ZrTaCN [No. 156], neutral carbon-on-nitrogen antisite defect, 36-atom cell, from the pure elements
functional: DFT (PBE)
E_f: 1.51 eV

InAl2P2As [No. 156], lead dopant on an indium site, 1 in 4
functional: DFT (PBEsol)
remark: doubtful: the moment doesn't fit the electron count, so bands are partly filled on this k-mesh
total magnetization of the cell: 0.557 Bohr magnetons
largest on-site spin moment: 0.069 Bohr magnetons

bcc Fe [Im-3m], (111) surface, 9.8 Å film
functional: DFT-LDA
average DOS within approximately ±0.2 eV of the Fermi level: 1.200 states/eV per atom
electron spin polarization in an energy window around E_F: 7.28 %
largest on-site spin moment: 2.957 Bohr magnetons

ZnCdTe2 [No. 115]
functional: DFT (PBE)
volume per atom: 32.7 Å³/atom

CsICl2 [No. 166]
functional: DFT (PBEsol)
theoretical bandgap energy: 2.07 eV

B11 ZrAg [P4/nmm], Au substituting for Ag, 1 in 16
functional: WC
remark: doubtful: it includes the strain energy of another functional's geometry
energy of substitution: -0.87 eV

Zn3F2Br4 [No. 139]
functional: hybrid DFT (HSE06)
theoretical bandgap energy: 3.19 eV

PbPd2As2 [No. 129], neutral lead-on-palladium antisite defect (5-fold site), 30-atom cell, from the pure elements
functional: SCAN
remark: doubtful: it includes the strain energy of another functional's geometry
E_f: 0.91 eV

Re [No. 194]
functional: DFT (r2SCAN)
average DOS within approximately ±0.2 eV of the Fermi level: 0.693 states/eV per atom
⟨v_F⟩: 5.385 10⁵ m/s

Hf2SnS6 [No. 164], chlorine dopant on a sulfur site (site 3 of 3), 1 in 24
functional: DFT (PBE)
theoretical width of the largest electronic gap close to E_F: 0.986 eV
theoretical E_LUMO − E_HOMO: 0.000 eV

Sr3ZrTi2O9 [P-3m1], neutral Ti vacancy, 30-atom cell
functional: DFT-LDA
average outward breathing displacement of the defect's nearest neighbours: 0.058 Å
largest host-atom relaxation distance: 0.312 Å

α-PbO2-type SnO2 [Pbcn], (001) surface, 7.9 Å film
functional: DFT (r2SCAN)
ionization potential: 7.51 eV
observed: SnO2 (rutile, P42/mnm): ionisation energy = 8.5 eV

alpha-CdSO4, (100) surface plane, 13.2 Å film
functional: DFT (PBEsol)
ionization potential: 7.61 eV

orthorhombic MgGeN2 [Pna21], (100) surface, 5.5 Å film
functional: DFT-LDA
theoretical direct gap E_g,dir: 1.596 eV
observed: MgGeN2 (Pna21): band gap = 4.28 eV (film, optical transmittance)

Sn3SiC4 [No. 215]
functional: optB88-vdW
theoretical width of the largest electronic gap close to E_F: 1.881 eV
theoretical E_LUMO − E_HOMO: 1.881 eV

FeCoPt [No. 44]
functional: DFT (PBEsol)
length of lattice vector a: 2.632 Å
lattice constant b: 3.568 Å
lattice parameter c: 7.940 Å
calculated density: 13.80 g/cm^3
average nearest-neighbor distance: 2.551 Å
shortest interatomic distance: 2.532 Å

Si4Ge3C [P-42m], neutral Ge-on-Si antisite, under -3% of biaxial strain in the (001) plane, 32-atom cell
functional: GFN1-xTB (tight binding)
average DOS within approximately ±0.4 eV of the Fermi level: 0.243 states/eV per atom

IrCo3 [No. 187]
functional: DFT (PBEsol)
average DOS within approximately ±0.4 eV of the Fermi level: 1.136 states/eV per atom
electron spin polarization in an energy window around E_F: -15.49 %
largest on-site spin moment: 1.718 Bohr magnetons

Ge2STe [No. 6]
functional: DFT (PBE)
length of lattice vector a: 4.329 Å
lattice constant b: 4.009 Å
lattice parameter c: 6.102 Å

Sn2GeS2Se3Te, sheet
functional: PET-OMAD-S (machine-learned potential)
enthalpy of mixing from the two-dimensional end members Sn3S2Se3Te and Ge3S2Se3Te of the same structure type: 18.86 meV per atom

SnPbSi4C5Ge [No. 8]
functional: LAK
remark: doubtful: it includes the strain energy of another functional's geometry
ΔH_f: 0.47 eV per atom

C15 Laves phase BaPd2 [Fd-3m], Pt substituting for Pd, 1 in 16
functional: AM05
remark: doubtful: it includes the strain energy of another functional's geometry
energy of substitution: -0.22 eV

Cd3InGaGeO8 [Cm]
functional: DFT (PBEsol)
remark: doubtful: it includes the strain energy of another functional's geometry
formation energy referenced to the Cm phases of Cd3In2GeO8 and Cd3Ga2GeO8: 18.92 meV per atom

InGa5Se3S3, sheet
functional: PBEsol+D3(BJ)
remark: doubtful
electron affinity χ: 3.85 eV

KNaBr2F8 [No. 97], neutral lithium in an interstitial position, 24-atom cell
functional: DFT (PBE)
largest host-atom relaxation distance: 1.186 Å

GaSb [I-4m2]
functional: PBEsol+D3(BJ)
average DOS within approximately ±0.2 eV of the Fermi level: 0.393 states/eV per atom
⟨v_F⟩: 11.91 10⁵ m/s

tetragonal AgInSe2, (110) surface plane, 4.3 Å film
functional: DFT (r2SCAN)
ionization potential: 6.13 eV

SrIn2SbP [No. 186], (11-20) surface plane, 8.8 Å film
functional: DFT (PBE)
theoretical direct gap E_g,dir: 0.373 eV

Nb2Cr2CN [No. 99], (110) surface plane, 4.3 Å film
functional: DFT (PBEsol)
remark: doubtful
specific surface energy: 2.25 J/m^2

Au, (001) film, about 12 Å thick, with In for the outermost Au
functional: DFT (PBE)
average DOS within approximately ±0.2 eV of the Fermi level: 0.447 states/eV per atom

Mo2S3Se [No. 10]
functional: DFT-LDA
remark: doubtful
electron effective mass: 0.69 m₀

beta-Sn3N4
functional: DFT (PBEsol)
ΔH_f: 0.22 eV per atom